First-principles data

Formula; Space group; System; Theory; Result; observed
tetragonal Cd3P2; -; -; vdW-DF2; cell volume per atom 27.1 Å^3/atom; Cd3P2 (Pn-3m): volume 22.25 Å³/atom (diffraction)
Heusler Ni2HfAl; -; -; r²SCAN-L; cell volume per atom 13.9 Å^3/atom; -
columbite CaNb2O6; -; structure relaxed at the r²SCAN level; mBJ; calculated bandgap energy 4.48 eV; -
NaCl-type BaO; -; structure relaxed at the r²SCAN level; r²SCAN with independent particles and r²SCAN's gap, at 589 nm; "real part of the refractive index 2.08; Δn 0.000"; refractive index 1.98 (at 589 nm, made by fusion)
GdPd; Cmcm, No. 63; -; vdW-DF2; spin magnetic moment of Gd 6.92 Bohr magnetons; -
Pb3Bi(PO4)3; Cc, No. 9; -; HSE06; calculated direct band gap 5.14 eV; -
CrOCl; Pmmn; on the r2SCAN+U+rVV10 structure; r²SCAN0; calculated bandgap energy 4.74 eV; band gap 2.8 eV (bulk)
EuPd2Si2; I4/mmm, No. 139; -; vdW-DF2; "a-axis length 4.437 angstrom; unit-cell parameter c 10.005 angstrom"; a = 4.242, c = 9.88 Å (295 K, synchrotron powder X-ray diffraction)